{"formula": "Im-3m K(110) on I41/amd HfSiO4(100)", "xc": "r²SCAN+rVV10 with HSE06 band edges", "remark": "this method failed a lab check: a barrier's change between two metals on one substrate", "Schottky barrier height for electrons [eV]": 1.67, "Schottky barrier height for holes [eV]": 5.62}
{"formula": "Ia-3 Dy2O3(110) on Fm-3m CdF2(110)", "xc": "r²SCAN+rVV10", "work of separation [J/m2]": 2.30, "shortest interatomic distance across the interface [Å]": 2.15, "interface dipole Δ [eV]": -0.690}
{"formula": "NdSe(100) (Fm-3m)/TmMg(100) (Pm-3m) junction", "xc": "r²SCAN+rVV10", "work of separation [J/m2]": 1.32, "shortest interatomic distance across the interface [Å]": 2.76, "interfacial contact potential [eV]": -0.471}
{"formula": "ScPd3(100) (Pm-3m)/Rb2PaF7(11-1) (C2/c) junction", "xc": "r²SCAN+rVV10", "shortest interatomic distance across the interface [Å]": 2.04, "interface dipole Δ [eV]": 0.618}
{"formula": "Lu2WO6(100) (P2/c)/FeS2(100) (Pa-3) junction", "xc": "r²SCAN+rVV10", "work of separation [J/m2]": 0.989, "shortest interatomic distance across the interface [Å]": 1.97, "interface dipole Δ [eV]": -0.671}
{"formula": "Sn(100) (I4_1/amd)/HfB2(10-11) (P6/mmm) junction", "xc": "r²SCAN+rVV10", "work of separation [J/m2]": 1.91, "shortest interatomic distance across the interface [Å]": 2.30, "interfacial contact potential [eV]": -0.322}
{"formula": "MoTe2(001) (P2_1/m)/Co2FeSi(110) (Fm-3m) junction", "xc": "r²SCAN+rVV10", "work of separation [J/m2]": 1.07, "shortest interatomic distance across the interface [Å]": 2.51, "interfacial contact potential [eV]": -0.341}
{"formula": "P-31m CdAs2O6(10-12) on Fm-3m Rb2TeCl6(100), fit 2", "xc": "r²SCAN+rVV10", "work of separation [J/m2]": 0.321, "shortest interatomic distance across the interface [Å]": 2.45, "interface dipole Δ [eV]": 0.861}
{"formula": "AlTa4C3 MAX phase", "xc": "r2SCAN", "shear modulus [GPa]": 159, "Young's modulus of elasticity [GPa]": 393, "lab value": "shear modulus = 132 GPa, Young's modulus = 324 GPa"}
{"formula": "AlSb/GaSb heterojunction, strained to In0.875Ga0.125As (110)", "xc": "HSE06+SOC", "conduction band offset of GaSb with respect to AlSb [eV]": -0.0840, "valence band offset of AlSb with respect to GaSb [eV]": -0.419, "calculated bandgap of AlSb [eV]": 1.18, "calculated bandgap of GaSb [eV]": 0.672, "lab value": "the interface of GaSb with AlSb: conduction band offset = 0.487 eV (AlSb's edge is the higher, 300 K), valence band offset = 0.4 eV (GaSb's edge is the higher, 300 K)"}
{"formula": "1L-MgBr2/1L-WSTe", "xc": "HSE06 with r²SCAN's spin-orbit shift", "calculated bandgap of WSTe [eV]": 1.65, "calculated bandgap of MgBr2 [eV]": 5.90}
{"formula": "P-4m2 Ga2AsP(100) [zincblende (110)] on Pm-3m SrTiO3(110)", "xc": "r²SCAN+rVV10", "work of separation [J/m2]": 1.27, "shortest interatomic distance across the interface [Å]": 1.96, "interface dipole Δ [eV]": 1.39}